Crystal & Symmetry & System & Theory & Remark & Result & experiment \\
\hline
GeSSe & - & sheet, biaxial in-plane strain ε = -3% & LDA & doubtful & WF 5.5 eV & - \\
CoNiAl2 intermetallic & #6 & - & PBE & - & volume 12 Å³/atom & - \\
Co5Ge2Si3 & #12 & - & LDA & - & net magnetic moment μ 0.1 μB per atom & - \\
Pb2HgI6 (lead mercury iodide) & #156 & - & SevenNet-l3i5+D3(BJ) (machine-learned potential) & - & elastic stiffness constant C11 18.62 GPa; elastic stiffness constant C12 16.84 GPa; elastic stiffness constant C13 7.64 GPa; elastic stiffness constant C33 17.97 GPa; elastic stiffness constant C44 3.66 GPa & - \\
Mg2CdZnO4 (magnesium cadmium zinc oxide) & #123 & - & LDA & doubtful & orientationally averaged effective hole mass (harmonic average) 0.646 m_0 & - \\
BiSb3Te6 & Cm & +2% biaxial strain in the (100) plane & PBE+D3(BJ) & - & volume 32 Å³/atom & - \\
Ag3SI & R3 & - & PBE & - & elastic stiffness constant C13 31.53 GPa; elastic stiffness constant C33 50.27 GPa; elastic stiffness constant C44 7.66 GPa; Poisson's ratio from the Hill-averaged bulk and shear moduli 0.390; longitudinal sound velocity vl (polycrystalline) 2.862 km/s; polycrystalline shear wave velocity 1.218 km/s & - \\
CdZnTe2 (cadmium zinc telluride) & #156 & +2% biaxial strain parallel to (0001), zero out-of-plane strain & PBE & - & orientationally averaged effective hole mass (harmonic average) 0.156 m_0; strain energy 6.099 meV atom⁻¹; half-trace of the in-plane stress tensor (compression negative) 1.568 GPa & - \\
Mg2CdZnS4 (magnesium cadmium zinc sulfide) & #6 & under biaxial strain of +2.25% in the (010) plane & HSE06@PBE & - & calculated band gap 2.9 eV & - \\
B20 RuSi & - & - & HSE06@PBE & - & calculated band gap 0.5 eV & band gap = 0.31 eV (activated resistivity) \\
Mg2Ir5NiB2 (magnesium iridium nickel boride) & #127 & - & PBE & - & net magnetic moment μ 0.1 μB per atom & - \\
PtAs2 (platinum arsenide) & #58 & same cell size and shape as NiAs2 & r2SCAN & - & calculated band gap 0.0 eV & unstrained PtAs2 (Pa-3): band gap = 0.8 eV (thermal gap) \\